First-principles data

Compound; Symmetry; Case; measured; Method; Theoretical band gap Eg [eV]
ordered Ba0.25Sr0.75CaSn; Pm; -; -; HSE06; 0.67
InGa2Al3P6; R3; -; -; LDA; 1.41
Mn2Co3Si; Cmmm; (010)-oriented surface, 17.9 Å slab; -; PBEsol; 0.00
Ru2Ir3Zn; P4/mmm; (110)-oriented surface, 5.7 Å slab; -; HSEsol; 0.00
Li2AlBSe4; C2; -; -; LDA; 2.46
FePtNi2; I4/mmm; (100)-oriented surface, 3.6 Å slab; -; HSE06; 0.00
Mg3PtAu2; P4/mmm; (110)-oriented surface, 9.0 Å slab; -; HSE06; 0.00
AgSnBi; I4mm; (100)-oriented surface, 6.7 Å slab; -; PBEsol; 0.00
gallium vanadate; C2/m; (001)-oriented surface, 6.2 Å slab; -; HISS; 4.52
Pd3CuZn; Cmcm; (001)-oriented surface, 4.0 Å slab; -; HSE06; 0.00
Al2PSb; R3m; (11-20) surface, 6.2 Å film; -; HSEsol; 0.60
YRu2CP; Cmcm; (100)-oriented surface, 5.6 Å slab; -; HSE06; 0.00
GaAl2N3; I-4m2; (100)-oriented surface, 4.7 Å slab; GaAl2N3 (alloy, P63mc): band gap 4.87 eV (film, optical transmittance and reflectance); r2SCAN; 1.88
ThAsS; P4/nmm; (100) surface, 6.0 Å film; -; TM; 0.00
TaNb3C5; Cm; -; -; LDA; 0.00
Ba3Hf2ZrP6; C2/m; -; -; HSE06; 0.00